Calculated properties

PBEsol+D3 run on SiO2 in P6322, Ag-for-Si substitution (Ag(Si)), sublattice concentration 1/12 (remark: doubtful: the cell's symmetry or starting geometry may have kept it from a lower structure) finished: maximum atom-resolved spin moment = 0.807 μ_B
SevenNet-l3i5 (machine-learned potential) run on TiNbRu4Al2 in R-3m, (11-20) surface, 8.6 Å film finished: surface energy γ = 2.18 J/m²
r2SCAN+rVV10 run on ordered Ta0.5Nb0.5P in Cm, neutral vacant P site (Va(P)) (site 4 of 6), cell size N_atoms = 36 finished: mean density of states in a window of roughly ±0.4 eV centred on EF = 0.279 states/eV per atom
DFT (PBE) run on TiN, (110) film, about 8 Å thick, with Hf for the outermost Ti finished: mean density of states in a window of roughly ±0.2 eV centred on EF = 0.541 states/eV per atom
DFT (PBE) run on MoSiC2(11-20) surface in R3m, 6.2-Å-thick slab finished: surface energy γ = 1.84 J/m²
DFT (PBEsol) run on NbWSi4(100) surface in Cmmm, 9.1-Å-thick slab finished: surface energy γ = 2.41 J/m²
r2SCAN+rVV10 run on HfSSe in P3m1 finished: calculated bandgap = 0.85 eV
DFT (PBE) run on Al2AsBi(11-20) surface in P3m1, 10.7-Å-thick slab finished: mean NN distance = 2.539 Å, slab thickness between the outermost nuclei = 9.581 Å, shortest interatomic contact = 2.436 Å
DFT (PBE) run on baddeleyite-type NbNO in P21/c finished: volume per atom = 10.8 A^3/atom [expt.: volume 10.65 Å³/atom (diffraction)]
DFT (PBEsol) run on ordered In0.5Ga0.5Se(110) surface in P4/mmm, 5.7-Å-thick slab finished: mean density of states in a window of roughly ±0.2 eV centred on EF = 0.337 states/eV per atom
HSE06@PBE run on ordered Ga0.75Al0.25P in P-4m2, Sb-for-P substitution (Sb(P)) (next to 4 Ga), sublattice concentration 1/16 finished: calculated largest spacing between adjacent energy levels near the Fermi level = 1.940 eV, calculated electronic gap between occupied and empty levels = 1.940 eV
PET-MAD-S 1.6+D3(BJ) (machine-learned potential) run on In2Ga2Se3Te in Pm, freestanding sheet, layer count 2 finished: cleaving energy = 0.28 J/m²
HSE06+D3(BJ) run on thenardite (Na2SO4) in Fddd finished: calculated largest spacing between adjacent energy levels near the Fermi level = 7.108 eV, calculated electronic gap between occupied and empty levels = 7.108 eV
PET-OMat-S (machine-learned potential) run on Ga3NAs2(100) surface in I-4m2, 7.6-Å-thick slab finished: surface energy γ = 0.45 J/m²
DFT (PBE) run on InGaAl2N4 in P4mm finished: volume per atom = 10.7 A^3/atom
DFT (PBEsol) run on Y2Lu2O3S3 in Pm finished: me* = 0.77 mₑ
rev-vdW-DF2 run on ordered InTe0.5Se0.5 in R3m finished: E_f = -0.39 eV atom⁻¹
DFT-LDA run on Fe3Si in Fm-3m, neutral Fe antisite on the Si site (Fe(Si)), in the iron-rich limit, using a cell of 32 atoms finished: formation enthalpy = 0.15 eV
MACE-MPA-0 (machine-learned potential) run on BeTa2(101) surface in I4/mcm, 5.6-Å-thick slab finished: surface energy γ = 2.45 J/m²
rigid-ion Morse (force field) run on γ-LiFeO2(001) surface, 4.2-Å-thick slab (remark: not the ground state) finished: surface energy γ = 2.18 J/m²
DFT (PBE) run on zinc-blende GaSb in F-43m, (110) surface, 17.6 Å film finished: conduction band minimum below the vacuum level = 4.09 eV [expt.: electron affinity 4.06 eV (single crystal, (110) face, photoelectric threshold minus gap)]
DFT (PBE) run on Pd2Zn in Pnma, (010) surface, 6.3 Å film finished: calculated bandgap = 0.00 eV
DFT (PBE) run on BeOs2Si, film with its surfaces parallel to the (110) planes, ca. 8 Å thick, in the ordered crystal's own setting, outermost Be sites occupied by V finished: mean density of states in a window of roughly ±0.2 eV centred on EF = 0.686 states/eV per atom
r2SCAN+D4 run on Ga6P3AsSb2 in Pm, neutral Sb antisite on the P site (Sb(P)) (site 3 of 3), cell size N_atoms = 24 finished: calculated largest spacing between adjacent energy levels near the Fermi level = 0.202 eV, calculated electronic gap between occupied and empty levels = 0.202 eV